Simulation summary

Within GGA-PBEsol, Ca<sub>2</sub>ZrSiO<sub>6</sub> (space group No. 123) (1 + 1 superlattice) is found to have a bulk modulus B<sub>0</sub> of 179 GPa.

Within HSE, NbB<sub>2</sub> (space group No. 166) is found to have a N(E) within ~0.4 eV of E<sub>F</sub> of 0.114 states/eV per atom.

Within r²SCAN, BiNbO4 (space group P2/c) is found to have an effective mass of electrons of 1.25 m₀.

ScAlTe<sub>2</sub> (space group No. 164) (4 + 4 superlattice) was studied in LDA, where its calculated E<sub>gap</sub> equals 0.00 eV.

Within GGA-PBEsol, BaSrCu2Si4 (space group C2/m) (2 + 2 superlattice) is found to have a volume per atom of 19.6 Å³ per atom.

LaCuAuGaGe (space group No. 115) (2 + 2 superlattice) was studied in GGA-PBEsol, where its E<sub>form</sub> equals -0.60 eV per atom.

Within HSE, KInSb (space group No. 12) is found to have an a-axis length of 11.67 angstrom, a unit-cell parameter b of 4.655 angstrom, a cell parameter along the c axis of 8.232 angstrom, a ρ<sub>calc</sub> of 4.163 g/cm³, an average nearest-neighbor distance of 3.093 angstrom and a β (conventional cell) of 100.3 °.

TaNbCo<sub>4</sub> (space group No. 51) (2 + 2 superlattice) was studied in GGA-PBEsol, where its N(E) within ~0.4 eV of E<sub>F</sub> equals 1.465 states/eV per atom.

MnCu5 (space group Amm2) was studied in r2SCAN+rVV10 (remark: not the ground state), where its magnetic moment per atom equals 0.70 μ_B/atom.

Zr<sub>2</sub>NbVC<sub>2</sub>N<sub>2</sub> (space group No. 10) (2 + 2 superlattice) was studied in HSE, where its calculated E<sub>gap</sub> equals 0.00 eV.

Within MACE-MPA-0 (machine-learned potential), ScTlCu2O4 (space group P-3m1) (1 + 1 superlattice) is found to have an E<sub>form</sub> of -1.60 eV per atom.

Within r²SCAN, Au<sub>3</sub>CuIn (space group No. 156) is found to have a volume per atom of 19.3 Å³ per atom.

GaVO4 (space group P2/c) was studied in r²SCAN, where its E<sub>form</sub> equals -2.33 eV per atom.

Within r²SCAN, CrWMn<sub>2</sub>O<sub>8</sub> (space group No. 12) (2 + 2 superlattice) is found to have a volume per atom of 13.1 Å³ per atom.

Mo<sub>6</sub>RhGa (space group No. 200) was studied in TM, where its E<sub>form</sub> equals -0.10 eV per atom.

Nb<sub>2</sub>Mo<sub>4</sub>Co<sub>3</sub>Ru<sub>3</sub> (space group No. 25) (1 + 1 superlattice) was studied in MACE-MPA-0 (machine-learned potential), where its volume per atom equals 14.5 Å³ per atom.

Within rVV10+SOC, YbPd<sub>2</sub>Pt (space group No. 123) is found to have a N(E) within ~0.4 eV of E<sub>F</sub> of 3.311 states/eV per atom.

Within r²SCAN, Ru<sub>2</sub>Ni<sub>4</sub>Al<sub>2</sub>C (space group No. 123) is found to have an E<sub>form</sub> of -0.29 eV per atom.

Within RPA@r2SCAN, TiNbC (space group No. 156) (1 + 1 superlattice) is found to have an E<sub>form</sub> of -0.59 eV per atom.

Zr<sub>2</sub>SnPt (space group No. 38) (1 + 1 superlattice) was studied in GGA-PBEsol, where its volume per atom equals 20.6 Å³ per atom.

Within HSE, LiNbO2 (space group P63/mmc) is found to have a calculated E<sub>gap</sub> of 2.47 eV.

Ti<sub>2</sub>CuZn<sub>3</sub> (space group No. 166) was studied in OFR2 (remark: doubtful: it includes the strain energy of another functional's geometry), where its E<sub>form</sub> equals -0.24 eV per atom.

rock-salt HgSe (space group Fm-3m) was studied in GGA-PBEsol, where its volume per atom equals 22.8 Å³ per atom. As measured, HgSe (F-43m) has a volume of 27.98 Å³/atom (diffraction).

Sc<sub>2</sub>AlGaN<sub>4</sub> (space group No. 6) (1 + 1 superlattice) was studied in LDA, where its directionally averaged hole effective mass (harmonic mean) equals 1.399 m₀.

Ta<sub>2</sub>Mo<sub>3</sub>W<sub>3</sub> (space group No. 59) (2 + 2 superlattice) was studied in EAM (force field), where its bulk modulus B<sub>0</sub> equals 266 GPa.

Hg<sub>2</sub>SeS (space group No. 115) (1 + 1 superlattice) was studied in r2SCAN0, where its calculated E<sub>gap</sub> equals 0.86 eV.

CuBS<sub>2</sub> (space group No. 122) was studied in TASK, where its median optical excitation energy equals 6.873 eV.

Al<sub>2</sub>Si<sub>2</sub>SbP (space group No. 6) (1 + 1 superlattice) was studied in HSE, where its calculated E<sub>gap</sub> equals 1.01 eV.

Within LDA (VWN), a 2D slab of TaS<sub>2</sub> (two layers, parallel, S over S) is found to have a calculated E<sub>gap</sub> of 0.00 eV.

Within GGA-PBEsol, In₂Ag₂SeSTe₂ (space group R3m) (1/1 superlattice) is found to have a volume per atom of 29.5 Å³ per atom.

CoPdPt6Si2Ge2 (space group Pm) (1 + 1 superlattice) was studied in GGA-PBEsol, where its ρ<sub>calc</sub> equals 14.73 g/cm³, its average nearest-neighbor distance equals 2.400 angstrom, its a-axis length equals 6.101 angstrom, its unit-cell parameter b equals 3.798 angstrom, its cell parameter along the c axis equals 7.484 angstrom and its β (conventional cell) equals 92.12 °.

BaLa<sub>2</sub>Fe (space group No. 160) was studied in HSE, where its E<sub>form</sub> equals 0.56 eV per atom.